Computed values

Task: estimate the DFT-r2SCAN result for θ-Al2O3 (C2/m, #12).
Answer: cell parameter a 11.80 Å, b lattice parameter 2.908 Å and lattice constant c 5.619 Å
In experiments on it, a = 11.86, c = 5.63 Å (powder, X-ray diffraction, on the paper's own axes).

Q: What does DFT-PBEsol give for Pb6SbSnS8 (P1, #1) (dopant pair: middle)?
A: The cell parameter a is 8.303 Å, the b lattice parameter is 8.300 Å, the lattice constant c is 11.72 Å and the minimum Sb–Sb separation is 5.868 Å.

Q: What does DFT-r2SCAN give for P_{S} in CdHgC4N4S4 (I-4, #82) (12.5% P-doped)?
A: The cell parameter a is 11.64 Å, the lattice constant c is 4.271 Å, the average distance from the dopant atom to the nearest neighboring atom is 1.733 Å and the lattice volume change on a per-atom basis is 1.038 %.

Task: estimate the DFT-HSE06 result for ordered CdS0.375Se0.625 (P3m1, #156).
Answer: cell parameter a 4.279 Å and lattice constant c 27.90 Å